Task: estimate the HSE03 result for LaYCr2O6 (R3).
Answer: calculated bandgap 4.14 eV

Task: estimate the r²SCAN+rVV10 result for CoCuSb6 (Pmn2_1) (uniaxially strained by +4.5% along [010]).
Answer: calculated bandgap 0.00 eV

Q: What does HSE06@PBE give for In3Ga2BN6 (P3m1) (at 7.5 GPa)?
A: The calculated bandgap is 1.30 eV.

Task: estimate the r²SCAN+rVV10 result for HfZr2TiO8 (Cm) (under biaxial strain of +1.5% in the (010) plane).
Answer: calculated bandgap 3.31 eV

Q: What does PBE0@PBE give for α-GaN (under biaxial strain of +2.4% in the (11-20) plane)?
A: The calculated bandgap is 3.38 eV.
In experiments on unstrained GaN (hexagonal, P63mc), the band gap is 3.44 eV (298 K).

Task: estimate the DFT-LDA result for heazlewoodite (Ni3S2) (biaxially strained by +3.6% in the (11-20) plane, cell otherwise fixed).
Answer: calculated bandgap 0.00 eV
As measured, unstrained Ni3S2 (R32) has a band gap of 0 eV (a metal, no gap).

Task: estimate the HSE06 hybrid DFT result for Sb2Se2Te (R-3m) (under biaxial strain of +2% in the (0001) plane).
Answer: calculated bandgap 0.37 eV

Q: What does DFT-LDA give for KZnP (P6_3/mmc) (under biaxial strain of -1% in the (0001) plane)?
A: The calculated bandgap is 0.69 eV.

Task: estimate the PW91 result for AgAl (P-6m2).
Answer: calculated bandgap 0.00 eV

Q: What does AM05 give for Ni2PCl (P-4m2)?
A: The calculated bandgap is 0.00 eV.

Q: What does PBEsol0 give for Cd2Ti2P3Cl3 (C2/m) (at 1.5 GPa)?
A: The calculated bandgap is 1.40 eV.

Q: What does GGA-PBEsol give for YbAl2Sb2 (P-3m1) (remark: 4f levels left out)?
A: The calculated bandgap is 0.00 eV.

Task: estimate the HSE06 hybrid DFT result for a sheet of ScBiSb2Se2Te4 (+3% uniaxial strain along the shortest lattice vector).
Answer: calculated bandgap 1.17 eV

Task: estimate the GGA-PBE result for ordered Ge0.5Sn2.5N4 (F-43m).
Answer: calculated bandgap 0.43 eV

Q: What does PBE0@PBE give for cubic NaAsF6 (in the unit cell of NaPF6)?
A: The calculated bandgap is 8.74 eV.

Task: estimate the DFT-LDA result for Ag2ZnGeH8 (P3m1).
Answer: calculated bandgap 0.00 eV

Q: What does PBE+D3 give for InGaAlP3 (P3m1)?
A: The calculated bandgap is 0.81 eV.

Q: What does r2SCAN meta-GGA give for ordered Ge0.5Si0.5O2 (P2/c)?
A: The calculated bandgap is 3.62 eV.

Q: What does PBE+D3(BJ) give for WMoSe2Te2 (P3m1) (ε = -2.4% along [1-100], all other strain components zero)?
A: The calculated bandgap is 0.42 eV.

Q: What does revPBE give for α-CsCl (Pm-3m) (biaxially strained by +1.5% in the (111) plane, cell otherwise fixed)?
A: The calculated bandgap is 5.51 eV.
Measurements on unstrained CsCl (Pm-3m) find a band gap of 8.3 eV.

Q: What does optB88-vdW give for V2NiSi6 (Immm)?
A: The calculated bandgap is 0.00 eV.

Task: estimate the HSEsol result for Sn2WSiO8 (R3m) (at p = 2 GPa).
Answer: calculated bandgap 3.06 eV

Q: What does GGA-PBE give for a sheet of CdBr2?
A: The calculated bandgap is 3.22 eV.

Task: estimate the GGA-PBE result for CdGe2SiS5 (Cm).
Answer: calculated bandgap 0.21 eV

Task: estimate the revPBE result for 4H-Au (P63/mmc).
Answer: calculated bandgap 0.00 eV
Experimentally, Au (Fm-3m) has a band gap of 0 eV (a metal, no gap).

Task: estimate the HSE06@PBE result for InGa3Al2N6 (P3m1).
Answer: calculated bandgap 2.19 eV

Q: What does PBE+D3 give for BiSbO4 (Cmmm)?
A: The calculated bandgap is 0.54 eV.

Q: What does GW (G0W0@LDA) give for SnSSe (Cc)?
A: The calculated bandgap is 2.40 eV.
In experiments on SnSSe (alloy, P-3m1), the band gap is 1.59 eV (nanostructure, diffuse reflectance).

Q: What does GGA-PBE give for ordered Sn0.25Si0.25Ge0.5 (P3m1) (biaxially strained by +3% in the (0001) plane, cell otherwise fixed)?
A: The calculated bandgap is 0.00 eV.

Task: estimate the DFT-LDA result for GaInY2As4 (P4/mmm).
Answer: calculated bandgap 0.00 eV

Q: What does GGA-PBE give for VFeC (P3m1) (at p = 8 GPa)?
A: The calculated bandgap is 0.00 eV.

Q: What does HSE06@PBE give for Y3O4Cl (P4/mmm)?
A: The calculated bandgap is 3.12 eV.